Calculations on Ba$_{3}$As$_{2}$P (P$\bar{6}$2m) with DFT (r2SCAN) yield an a-axis lattice constant of 8.649 Å, a unit-cell edge length c of 6.536 Å, a ρ of 4.649 g cm⁻³ and an avg. NN distance r$_{NN}$ of 2.861 Å.

Calculations on PbB$_{2}$Te$_{4}$ (I422) with DFT (r2SCAN) yield a θ$_{D}$ from elastic constants of 190.4 K.

Calculations on MoPt$_{2}$Cd (P4/mmm) (constrained to the CrPt$_{2}$Cd lattice) with DFT (r2SCAN) yield an electronic DOS in a window of about ±0.4 eV centered on the Fermi energy of 0.559 states/eV per atom.

With SCAN, we obtain for YScAl$_{2}$N$_{4}$ (I$\bar{4}$m2) a theoretical band gap of 1.45 eV.

With DFT (LDA), we obtain for Ti$_{3}$SSe$_{5}$ (Cm) (constrained to the Sn$_{3}$SSe$_{5}$ lattice) a theoretical band gap of 0.00 eV.

Calculations on inverse spinel Mg$_{2}$TiO$_{4}$ (Imma) (under biaxial strain of +3% in the (010) plane) with MACE-MPA-0 (machine-learned potential) yield an average volume per atom of 11.5 A^3/atom.

With hybrid DFT (HSE06), we obtain for MgPbZn$_{2}$Te$_{4}$ (Amm2) (constrained to the MgCdZn$_{2}$Te$_{4}$ lattice) a theoretical band gap of 0.84 eV.

Calculations on Ta$_{7}$Pt$_{6}$ (R$\bar{3}$m) with DFT (PBEsol) yield an average volume per atom of 16.5 A^3/atom.

Calculations on CrTiCl$_{5}$ (Immm) with DFT (r2SCAN) yield an average volume per atom of 24.9 A^3/atom.

With DFT (PBEsol), we obtain for MgYRh$_{2}$Sn$_{2}$ (P$\bar{3}$m1) an average volume per atom of 19.5 A^3/atom.

Calculations on LaSc$_{3}$Co$_{4}$Ge$_{2}$Si$_{2}$ (I4mm) with DFT (PBEsol) yield an electronic DOS in a window of about ±0.4 eV centered on the Fermi energy of 0.871 states/eV per atom.

With DFT (PBEsol), we obtain for AlB4N5 (I-4) (+3% uniaxial strain along [001], other dimensions held) a theoretical direct band gap of 4.223 eV.

With optPBE-vdW, we obtain for Y$_{2}$Si$_{2}$O$_{7}$ (Fd$\bar{3}$m) a conduction-band effective mass of 1.31 m_0.

Calculations on C$_{6}$H$_{12}$N$_{3}$OP (R3m) (at p = 8 GPa) with PET-OMat-S+D3(BJ) (machine-learned potential) yield an average volume per atom of 6.2 A^3/atom. Experimentally, C6H12N3OP (R3m) at ambient pressure has a volume of 7.89 Å³/atom (diffraction).

With hybrid DFT (HSE06), we obtain for Nb2MoWO10 (P-4m2) (remark: doubtful: it includes the strain energy of another functional's geometry) an E$_{f}$ of -2.30 eV atom⁻¹.

Calculations on NpCuSbO (P4/nmm) (under +1.8% shear between [110] and [001]) with WC yield an electronic DOS in a window of about ±0.2 eV centered on the Fermi energy of 1.528 states/eV per atom, an electron spin polarization in an energy window around E$_{F}$ of 86.91 % and a maximum spin magnetic moment on a single atom of 3.185 μB.

With DFT (PBEsol), we obtain for Ag$_{4}$WO$_{5}$ (I4/m) ((001) in-plane biaxial strain of +2%, no out-of-plane cell relaxation) a ΔE vs. the undeformed cell of 3.590 meV atom⁻¹ and a mean in-plane stress (negative in compression) of 2.379 GPa.

With HLE17, we obtain for C$_{10}$H$_{14}$O$_{4}$Pt (P$\bar{1}$) (at p = 4 GPa) (remark: doubtful) a hole effective mass m$_{h}$* harmonically averaged over directions of 1.848 m_0.

With DFT (PBEsol), we obtain for ZrPd$_{2}$NiGe$_{2}$ (P$\bar{4}$m2) a theoretical band gap of 0.00 eV.

Calculations on C$_{10}$H$_{10}$Br$_{6}$IN$_{2}$P (C2/m) (at p = 3 GPa) with HSE06+D3 yield a longest Br bond length in the first coordination shell of 2.350 Å and a ΔV/V$_{0}$ of -16.66 %.

Calculations on MgCd$_{2}$Zn$_{3}$S$_{6}$ (P3m1) (under biaxial strain of -1% in the (11$\bar{2}$0) plane) with DFT (PBEsol) yield an average volume per atom of 21.3 A^3/atom.

Calculations on PtCu$_{3}$ (P4/nmm) (under biaxial strain of +1.2% in the (001) plane) with DFT (r2SCAN) yield a strain component in the direction normal to (001) of -2.168 %.

With DFT (PBEsol), we obtain for Nb$_{2}$MnSe$_{4}$ (C2/m) (in the ferromagnetic phase) an E$_{f}$ of -0.77 eV atom⁻¹.

Calculations on Cr$_{3}$NbZr$_{2}$N$_{6}$ (P3m1) with TASK yield an electronic DOS in a window of about ±0.4 eV centered on the Fermi energy of 0.276 states/eV per atom, an electron spin polarization in an energy window around E$_{F}$ of 3.68 % and a maximum spin magnetic moment on a single atom of 2.978 μB.